Calculated properties

| Formula | Space group | lab value | Method | Result |
|---|---|---|---|---|
| Fe2MoO4 | I41/a | - | r2SCAN+U | computed minimum direct band gap 1.96 eV |
| trigonal Na3ScI6 | P-31c, trigonal | - | HSE06 | computed minimum direct band gap 3.61 eV |
| rhombohedral LiBe3F7 | R3, rhombohedral | - | PBE | computed minimum direct band gap 7.50 eV |
| rhombohedral Bi2Th3O8I2 | R-3m, rhombohedral | - | HSE06 | computed minimum direct band gap 3.40 eV |
| trigonal Rb2LiIrBr6 | P-3m1, trigonal | - | HSEsol | computed minimum direct band gap 3.09 eV; computed Eg (with SOC) 2.94 eV; D_calc 4.76 g/cm^3; energy above the convex hull of competing phases -17 meV per atom |
| monoclinic TlGdCuI5 | C2/c, monoclinic | - | r²SCAN | computed minimum direct band gap 1.58 eV |
| TlInS2 | R-3m | TlInS2 (monoclinic layered, C2/c): smallest direct gap = 2.28 eV (300 K, optical measurements) | HSE06 | computed minimum direct band gap 1.86 eV |
| hexagonal potassium disulfide (K2S2) | P6_3/mmc, hexagonal | K2S2 (P-62m): density = 1.973 g/cm³ | HSEsol | computed minimum direct band gap 2.64 eV; D_calc 2.02 g/cm^3; energy above the convex hull of competing phases 11 meV per atom |